Calculated properties

Zr2Se3Te in #8; r2SCAN+D3(BJ); volume: 27.1 Å3/atom
anti-La2O3-type Mg3Sb2, +1% biaxial strain in the (11-20) plane; PBEsol; volume: 26.1 Å3/atom [experimental value: unstrained Mg3Sb2 (P-3m1): volume = 26.18 Å³/atom (diffraction)]
Al3CuTi2 in #8, +0.75% biaxial strain in the (010) plane; EAM (force field); volume: 16.4 Å3/atom
MoSiC2 in #156, +3% uniaxial strain along [0001]; PBEsol; lowest q = 0 optical phonon frequency ν_opt (minus sign if imaginary): 152.9 1/cm
LiNaClBr in #160, -0.75% uniaxial strain along [0001]; HSE06@PBE; calculated energy gap: 5.63 eV
PbHfBa2O6 in #123, -1.2% uniaxial strain along [001]; r2SCAN+SOC; strain energy: 1.717 meV/atom; σ (uniaxial, tension positive): -3.070 GPa
In4NPAs2 in #6, +2.4% uniaxial strain along [010]; PBE; maximum distance from In to its first-shell neighbors: 2.651 Å; average strain perpendicular to the loading direction: -0.631 %
NbW4MoC6 in P-6m2; PBEsol; volume: 10.4 Å3/atom
MoO3, ultrathin sheet, +2% biaxial strain in its plane; r²SCAN; average distance from each atom to its closest neighbor: 1.762 Å; distance between the outermost atomic planes: 6.156 Å; shortest bond length from O to its first coordination sphere: 1.670 Å; maximum distance from O to its first-shell neighbors: 1.964 Å
Si2GeSn in P3m1, +1.5% uniaxial strain along [11-20]; r²SCAN; volume: 24.5 Å3/atom
Zr3Hf2CN4 in #166, -1% biaxial strain in the (0001) plane; PBEsol; volume: 11.7 Å3/atom
hcp Pd; GFN1-xTB (tight binding) (remark: without LO-TO splitting); ω_max(Γ): 182 1/cm